DFT results

crystal & space group & case & measured & functional & remark & result \\
\hline
ZrCl$_{4}$ & P2/c, #13 & +0.75% biaxial strain in the (010) plane & ZrCl4 (P2/c): a = 6.361, b = 7.407, c = 6.256 Å (X-ray diffraction, on the paper's own axes); unstrained ZrCl4 (P2/c): density 2.8 g/cm³ (298 K) & PBE+D3(BJ) & - & lattice constant a 6.372 Å; lattice constant b 7.367 Å; lattice constant c 6.255 Å; density 2.782 g/cm³; mean distance to the nearest neighbour 2.397 Å; shortest distance from Cl to its first shell of neighbours 2.326 Å \\
InAlPAs & P3m1 & +1.5% uniaxial strain along [11-20] & - & DFT (PBE) & - & lattice constant a 4.108 Å; lattice constant c 6.791 Å; density 4.104 g/cm³; mean distance to the nearest neighbour 2.499 Å; shortest distance from Al to its first shell of neighbours 2.467 Å; longest distance from Al to its first shell of neighbours 2.486 Å \\
Li$_{6}$CSe & P$\bar{6}$m2, #187 & - & - & DFT (PBEsol) & doubtful & lattice constant a 4.047 Å; lattice constant c 7.329 Å; mean distance to the nearest neighbour 2.177 Å; longest distance from Li to its first shell of neighbours 2.564 Å \\
CsCd$_{4}$As$_{3}$ & P4/mmm, #123 & - & a = 4.499, c = 10.787 Å (200 K, diffraction) & DFT (PBE) & - & lattice constant a 4.582 Å; lattice constant c 11.04 Å; density 5.785 g/cm³; mean distance to the nearest neighbour 2.912 Å \\
PdNiSi$_{2}$ & Pmm2, #25 & - & - & DFT (PBEsol) & doubtful: the cell may not be fully relaxed & lattice constant a 3.211 Å; lattice constant b 3.248 Å \\
CuIn & Pm$\bar{3}$m, #221 & - & - & DFT (PBE) & - & lattice constant a 3.284 Å; density 8.365 g/cm³; mean distance to the nearest neighbour 2.844 Å \\
ordered W$_{0.25}$Mo$_{0.75}$S$_{2}$ & P$\bar{6}$m2, #187 & +1% biaxial strain in the (0001) plane & - & PBE+D3(BJ) & - & lattice constant a 3.182 Å; lattice constant c 24.12 Å; density 5.716 g/cm³; mean distance to the nearest neighbour 2.408 Å; shortest distance from Mo to its first shell of neighbours 2.407 Å; longest distance from Mo to its first shell of neighbours 2.407 Å \\
NaNbO$_{3}$ & Pna2$_{1}$, #33 & +1.5% biaxial strain in the (001) plane & unstrained NaNbO3 (orthorhombic, Pbcm): density 4.55 g/cm³ & DFT-LDA & - & lattice constant a 5.519 Å; lattice constant b 5.441 Å; density 4.729 g/cm³ \\
Fe$_{3}$Au$_{3}$O$_{8}$ & R32, #155 & - & - & DFT (PBE) & doubtful & lattice constant a 7.891 Å; lattice constant c 9.884 Å \\
CdHgSeTe & P3m1 & - & - & DFT (PBEsol) & - & lattice constant a 4.467 Å; lattice constant c 7.307 Å; density 6.831 g/cm³; mean distance to the nearest neighbour 2.690 Å \\
RhPt & R-3m & -3% biaxial strain in the (10-10) plane & - & DFT (PBEsol) & - & lattice constant a 2.774 Å; lattice constant c 12.91 Å; density 17.84 g/cm³; mean distance to the nearest neighbour 2.643 Å; shortest distance from Pt to its first shell of neighbours 2.643 Å; longest distance from Pt to its first shell of neighbours 2.774 Å \\
rutile SnO$_{2}$ & - & -0.8% biaxial strain in the (001) plane & unstrained SnO2 (P42/mnm): density 6.99 g/cm³; unstrained SnO2 (rutile type, P42/mnm): a = 4.72, c = 3.16 Å & r2SCAN meta-GGA & - & lattice constant a 4.722 Å; lattice constant c 3.219 Å; density 6.974 g/cm³; mean distance to the nearest neighbour 2.043 Å; shortest distance from Sn to its first shell of neighbours 2.043 Å; longest distance from Sn to its first shell of neighbours 2.066 Å \\
ordered SnS$_{1.5}$Te$_{0.5}$ & P3m1, #156 & -2.4% biaxial strain in the (0001) plane & - & PBE+D3(BJ) & - & lattice constant a 3.657 Å; lattice constant c 24.74 Å; density 5.347 g/cm³; mean distance to the nearest neighbour 2.642 Å; shortest distance from Sn to its first shell of neighbours 2.576 Å; longest distance from Sn to its first shell of neighbours 2.943 Å \\
α-Si$_{3}$N$_{4}$ & - & at 3 GPa & Si3N4 (trigonal, P31c) at ambient pressure: density 3.17 g/cm³; Si3N4 (α, P31c) at ambient pressure: a = 7.752 Å (X-ray diffraction) & DFT (PBE) & - & lattice constant a 7.799 Å; lattice constant c 5.654 Å; density 3.129 g/cm³; mean distance to the nearest neighbour 1.738 Å; shortest distance from Si to its first shell of neighbours 1.732 Å; longest distance from Si to its first shell of neighbours 1.759 Å \\
Zn$_{3}$S$_{2}$Se & P3m1, #156 & at 1.5 GPa & - & DFT (PBEsol) & - & lattice constant a 3.829 Å; lattice constant c 9.390 Å; density 4.724 g/cm³; mean distance to the nearest neighbour 2.323 Å; shortest distance from S to its first shell of neighbours 2.299 Å; longest distance from S to its first shell of neighbours 2.328 Å \\
NiCr$_{2}$S$_{2}$O$_{10}$ & P$\bar{1}$, #2 & - & - & PBE+U & - & lattice constant a 5.014 Å; lattice constant b 6.252 Å; lattice constant c 6.389 Å \\
θ-TaN & - & - & a = 2.933, c = 2.864 Å (WC type, formed under pressure); TaN (phase not stated): density 13.7 g/cm³ (bulk) & DFT (PBEsol) & - & lattice constant a 2.924 Å; lattice constant c 2.871 Å; density 15.23 g/cm³; mean distance to the nearest neighbour 2.216 Å; shortest distance from N to its first shell of neighbours 2.216 Å; longest distance from N to its first shell of neighbours 2.216 Å \\
S2 Se2 V1 W1 & P3m1, trigonal & - & - & PBE+D3(BJ) & - & lattice constant a 3.216 Å; lattice constant c 24.34 Å; density 6.956 g/cm³; mean distance to the nearest neighbour 2.430 Å \\
ordered Hf$_{0.25}$Zr$_{0.5}$Ti$_{0.25}$N & Imm2, #44 & +1.5% biaxial strain in the (001) plane & - & DFT (PBE) & - & lattice constant a 3.176 Å; lattice constant b 10.97 Å; lattice constant c 5.367 Å; density 8.257 g/cm³; mean distance to the nearest neighbour 2.233 Å; shortest distance from Ti to its first shell of neighbours 2.217 Å \\
HfVO$_{4}$ & P$\bar{4}$2$_{1}$m, #113 & spins ferromagnetic & - & DFT (PBEsol) & - & lattice constant a 4.662 Å; lattice constant c 6.064 Å; density 7.394 g/cm³; mean distance to the nearest neighbour 1.935 Å \\
GeCrTe$_{3}$ & - & 2D sheet & - & DFT (PBEsol) & - & lattice constant a 6.774 Å; mean distance to the nearest neighbour 2.582 Å; height between the outermost atoms 3.402 Å \\
ordered RbCuCl$_{1.5}$Br$_{1.5}$ & Cm, #8 & +1% uniaxial strain along [100] & - & DFT (PBEsol) & - & lattice constant a 12.27 Å; lattice constant b 6.857 Å; lattice constant c 6.135 Å; density 4.145 g/cm³; mean distance to the nearest neighbour 2.571 Å; shortest distance from Cl to its first shell of neighbours 2.307 Å \\
Li$_{2}$TeO$_{3}$ & Cc, #9 & +1% biaxial strain in the (100) plane & - & DFT-LDA & - & lattice constant a 5.406 Å; lattice constant b 9.344 Å; lattice constant c 6.171 Å; density 4.423 g/cm³; mean distance to the nearest neighbour 1.913 Å; shortest distance from O to its first shell of neighbours 1.888 Å \\
RbBa$_{4}$Sb$_{3}$O & I4/mcm, #140 & +1% biaxial strain in the (001) plane & unstrained RbBa4Sb3O (I4/mcm): a = 8.937 Å (X-ray diffraction) & DFT (PBE) & - & lattice constant a 9.144 Å; lattice constant c 16.56 Å; density 4.874 g/cm³; mean distance to the nearest neighbour 2.896 Å; shortest distance from O to its first shell of neighbours 2.545 Å; longest distance from O to its first shell of neighbours 2.545 Å \\
ordered GaP$_{0.2}$As$_{0.8}$ & R3m, #160 & +2% biaxial strain in the (0001) plane & - & DFT (PBE) & - & lattice constant a 4.111 Å; lattice constant c 48.94 Å; density 4.723 g/cm³; mean distance to the nearest neighbour 2.468 Å; shortest distance from P to its first shell of neighbours 2.391 Å; longest distance from P to its first shell of neighbours 2.481 Å \\
Bi$_{4}$AsO$_{4}$I & C2/m, #12 & +1.5% uniaxial strain along [100] & - & DFT (PBEsol) & - & lattice constant a 13.07 Å; lattice constant b 3.889 Å; lattice constant c 8.085 Å; density 9.270 g/cm³; mean distance to the nearest neighbour 2.457 Å; shortest distance from O to its first shell of neighbours 2.236 Å \\
WZ InAs & - & -0.5% biaxial strain in the (11-20) plane & unstrained InAs (F-43m): density 5.61 g/cm³; unstrained InAs (wurtzite, P63mc): a = 4.274 Å & DFT (PBEsol) & - & lattice constant a 4.286 Å; lattice constant c 7.027 Å; density 5.610 g/cm³; mean distance to the nearest neighbour 2.629 Å; shortest distance from As to its first shell of neighbours 2.629 Å; longest distance from As to its first shell of neighbours 2.636 Å \\
Y$_{2}$Ni$_{2}$O$_{3}$S$_{3}$ & P$\bar{4}$m2, #115 & - & - & DFT (PBEsol) & - & lattice constant a 3.641 Å; lattice constant c 10.96 Å; density 5.022 g/cm³; mean distance to the nearest neighbour 2.143 Å \\
CuCo$_{2}$CrO$_{4}$ & C2/m, #12 & -0.5% biaxial strain in the (001) plane & - & DFT (PBEsol) & - & lattice constant a 11.42 Å; lattice constant b 2.833 Å; lattice constant c 4.938 Å; density 6.238 g/cm³; mean distance to the nearest neighbour 1.876 Å; shortest distance from Cr to its first shell of neighbours 1.875 Å \\
ordered Fe$_{2}$As$_{0.5}$P$_{0.5}$ & P4mm, #99 & -1.2% biaxial strain in the (001) plane & - & DFT (PBEsol) & - & lattice constant a 3.449 Å; lattice constant c 5.741 Å; density 8.007 g/cm³; mean distance to the nearest neighbour 2.244 Å; shortest distance from Fe to its first shell of neighbours 2.209 Å; longest distance from Fe to its first shell of neighbours 2.723 Å \\
NbTi3Si8 & Pmm2 & -2% uniaxial strain along [100] & - & DFT (PBEsol) & - & lattice constant a 3.449 Å; lattice constant b 3.595 Å; lattice constant c 13.51 Å; density 4.572 g/cm³; mean distance to the nearest neighbour 2.487 Å; shortest distance from Si to its first shell of neighbours 2.396 Å \\
AlBN2 & Pmm2 & at 4 GPa & - & r2SCAN+D3(BJ) & - & lattice constant a 2.732 Å; lattice constant b 6.268 Å; lattice constant c 9.906 Å; density 2.577 g/cm³; mean distance to the nearest neighbour 1.536 Å; shortest distance from N to its first shell of neighbours 1.410 Å \\